Task: estimate the an optimally tuned hybrid (PBE-based, with a spin-orbit correction) result for tetragonal potassium thallium silver sulfide KTlAg$_{2}$S$_{2}$ in P4/nmm.
Answer: calculated optimally tuned hybrid-functional separation between the lowest direct gap and the fundamental gap 0.42 eV

Task: estimate the r2SCAN result for tetragonal neodymium manganese germanide NdMn$_{2}$Ge$_{2}$ in I4/mmm.
Answer: E$_{form}$ -0.62 eV atom⁻¹

Task: estimate the vdW-DF-cx result for SrGe2Br6 in R3.
Answer: ρ$_{calc}$ 4.01 g/cc and decomposition energy (negative if stable) 59 meV per atom

Q: What does r2SCAN give for tetragonal barium copper oxide Ba$_{2}$CuO$_{4}$ in I4/mmm?
A: The magnetic moment per atom is 0.00 Bohr magnetons per atom.

Measurements on TiFe6Ge6 (P6/mmm) find an ordered moment of 1.68 μB (for Fe, 2 K, powder neutron diffraction).
Task: estimate the r2SCAN result for hexagonal titanium iron germanide TiFe$_{6}$Ge$_{6}$ in P6/mmm.
Answer: maximum local moment m$_{max}$ 2.51 μB, saturation magnetization 0.00 T, abs((N_↑ − N_↓)/(N_↑ + N_↓)) at E$_{F}$ 0.0 % and energy of the lowest non-ferromagnetic order relative to the ferromagnetic state -31 meV per magnetic atom

As measured, LaNiO3 (R-3c) has a band gap of 0 eV (a metal, no gap).
Task: estimate the the study of a magnetic slab (r2SCAN) result for cubic perovskite LaNiO$_{3}$ (face: (1 0 0)).
Answer: calculated single-spin-channel gap at the surface of a magnetic metal 0.00 eV

Q: What does PBE give for monoclinic thulium niobium oxide Tm$_{3}$NbO$_{7}$ in Cm (remark: 4f moments left out)?
A: The magnetic moment per atom is 0.00 Bohr magnetons per atom.

Q: What does r2SCAN give for LuFeAl2 in Cmcm?
A: The maximum local moment m$_{max}$ is 2.29 μB, the saturation magnetization is 0.35 T and the abs((N_↑ − N_↓)/(N_↑ + N_↓)) at E$_{F}$ is 41 %.

Q: What does r2SCAN+rVV10 give for orthorhombic ThNTe$_{2}$ in Cmcm?
A: The E$_{form}$ is -1.23 eV atom⁻¹.

Task: estimate the r2SCAN result for orthorhombic CsCdBSe$_{3}$ in Aem2.
Answer: magnetic moment per atom 0.00 Bohr magnetons per atom

Q: What does r2SCAN give for tetragonal MnCo$_{4}$Al$_{8}$ intermetallic in I4/mmm?
A: The ρ$_{calc}$ is 4.83 g/cc, the decomposition energy (negative if stable) is 127 meV per atom, the crystal binding energy relative to isolated atoms is 4.22 eV atom⁻¹ and the DOS at the Fermi level is 0.52 per eV per atom.

Q: What does r2SCAN give for Hf3Cu4Ge2 in P-62m?
A: The compression modulus is 154 GPa.

Task: estimate the PBE result for α-yttrium sulfofluoride.
Answer: shear modulus 54 GPa and elastic modulus (E) 137 GPa

Task: estimate the PET-OMat, quasi-harmonic to first order, on a structure that the potential relaxed and DFT didn't result for tetragonal cadmium cobalt iodide Cd$_{4}$CoI$_{10}$ in I-4.
Answer: orientationally averaged coefficient of linear thermal expansion α at 300 K from a machine-learned interatomic potential 27.2 ppm/°C, average Grüneisen parameter at 300 K from a machine-learning potential 0.24, thermal pressure coefficient αK_T at 300 K (MLIP) 0.14 MPa/K, axial thermal expansivity along a at T = 300 K using a machine-learned force field 23.7 ppm/°C, coefficient of thermal expansion in the b direction at 300 K calculated with a machine learning interatomic potential 23.7 ppm/°C and thermal expansion coefficient along the c axis at 300 K from a machine-learned potential 34.2 ppm/°C

Task: estimate the PBE result for tetragonal strontium manganese nickel antimonide Sr$_{2}$Mn$_{2}$NiSb$_{4}$ in P4mm.
Answer: E$_{form}$ -0.47 eV atom⁻¹

Q: What does PBEsol give for TaNbN in P31m?
A: The E$_{form}$ is -1.07 eV atom⁻¹.

Q: What does r2SCAN give for orthorhombic cesium cobalt sulfide Cs$_{3}$CoS$_{3}$ in Cmcm?
A: The maximum local moment m$_{max}$ is 2.51 μB, the saturation magnetization is 0.00 T and the energy of the lowest non-ferromagnetic order relative to the ferromagnetic state is -2 meV per magnetic atom.

Q: What does PBE give for W$_{2}$Co$_{3}$Si Laves phase?
A: The E$_{form}$ is -0.29 eV atom⁻¹.

Task: estimate the r2SCAN result for Y7Fe14Co8 in Fm-3m.
Answer: E$_{form}$ -0.08 eV atom⁻¹

Q: What does r2SCAN+D4 give for monoclinic arsenious oxide (As$_{2}$O$_{3}$) in C2?
A: The magnetic moment per atom is 0.00 Bohr magnetons per atom.

Q: What does HSEsol give for cubic potassium gold sulfide KAu$_{3}$S$_{2}$ in P2$_{1}$3?
A: The E$_{form}$ is -0.44 eV atom⁻¹.

Task: estimate the r2SCAN result for Cu3SnS4 in I-42m.
Answer: mean atomic volume 19.2 A^3/atom

Q: What does a test of r2SCAN's magnetic order (no splitting calculated) give for tetragonal CsV$_{2}$Se$_{2}$F in P4/mmm?
A: The HSE06 mean altermagnetic band splitting is 0.000 eV.

Q: What does HSE06 give for monoclinic CuSi$_{2}$P$_{3}$ in Cc?
A: The calculated minimum direct band gap is 0.98 eV.